Calculated properties

NbSbTi [I4/mmm, no. 139]; DFT-r2SCAN; bulk modulus B: 128 GPa
C2N2NbZr3 [R-3m, no. 166]; PET-MAD-S 1.6 (machine-learned potential) (remark: without LO-TO splitting); top zone-centre optical mode: 602 cm-1
CCrMoSi2Y2 [Cm, no. 8]; HSE12+SOC; mean atomic volume: 16.4 Å³/atom
O2Pb [Pnma, no. 62], (010)-plane biaxial strain: +1.5%; MACE-MPA-0 (machine-learned potential); E(ε) − E(0): 3.031 meV/atom; average in-plane stress (σxx + σyy)/2 (tensile > 0): 2.239 GPa
FeCoB2 [Amm2]; PET-OMat-S (machine-learned potential); bulk modulus B: 280 GPa
Ta2GaC MAX phase [P63/mmc], at 4 GPa; DFT-r2SCAN; mean atomic volume: 13.9 Å³/atom
Co3Cr2 [I4/mmm, no. 139], at 5 gigapascals; DFT-PBEsol (remark: doubtful); net spin moment: 0.08 μB/atom
S2Se3Te3V4 [Pm, no. 6]; DFT-HSE06; net spin moment: 0.33 μB/atom
Ba2F6Fe [I4/mmm, no. 139], ↑↓↑↓ spin stacking of (110) planes; DFT-PBEsol; mean atomic volume: 15.1 Å³/atom
C4H10NO5Re [Pca21, no. 29]; DFT-r2SCAN (remark: doubtful); harmonic mean of the directional hole effective masses: 8.633 m₀
O7Si2Y2 [Fd-3m, no. 227], -0.5% uniaxial strain parallel to [110]; mTASK (remark: doubtful); me*: 1.46 m₀
Pb3SnTe4 [C2/m, no. 12], under biaxial strain of +1% in the (001) plane, other dimensions fixed; MS2 (remark: doubtful: the result may have an error that comes from the set-up or the analysis); me*: 0.13 m₀
Al11Cr4 [P-1, no. 2]; rSCAN; net spin moment: 0.33 μB/atom
Nb2PtV [P42/mmc, no. 131], ↑↓↑↓ spin stacking of (001) planes; DFT-PBEsol; net spin moment: 0.00 μB/atom
Mg4RbSb3 [P4/mmm, no. 123]; r²SCAN+D4; harmonic mean of the directional hole effective masses: 0.555 m₀
N2SnZn [P21/c, no. 14]; rVV10 (remark: doubtful: it includes the strain energy of another functional's geometry); formation energy from the elements: 0.07 eV per atom
PtCo2PdNi4 [Pmmm], -1% uniaxial strain along [100]; EAM (force field); mean atomic volume: 11.8 Å³/atom
HfMgPtZn [P42/mmc, no. 131], (001)-plane biaxial strain: +3.6%; mBEEF; mean atomic volume: 16.8 Å³/atom
ilmenite-type GeMgO3; DFT-HSE06; calculated lowest direct band-gap energy E_dir: 6.158 eV; harmonic mean of the directional hole effective masses: 1.689 m₀; vs lab value: GeMgO3 (Pbca): optical gap 5.68 eV (polycrystal, 295 K, diffuse reflectance)
Pd4RhSc5 [P4/mmm, no. 123]; DFT-r2SCAN; formation energy from the elements: -0.96 eV per atom
monoclinic FeNbO4 [P2/c], +1% biaxial strain in the (001) plane; DFT-PBEsol; net spin moment: 0.83 μB/atom
HfZrB [P21/m], P21/m order with 64% unlike pairs; PET-OMAD-S (machine-learned potential); bulk modulus B: 121 GPa
IrO4Sr2 [P4/mmm, no. 123], under biaxial strain of -3% in the (100) plane, other dimensions fixed; DFT-HSE06; net spin moment: 0.00 μB/atom; vs lab value: unstrained IrO4Sr2 (I41/acd): saturation moment per atom 0.02 μB (weak ferromagnetic net moment from canted spins)
CrPt2Cd [P4/mmm], -2.4% uniaxial strain along [110]; MACE-MPA-0 (machine-learned potential); mean atomic volume: 15.9 Å³/atom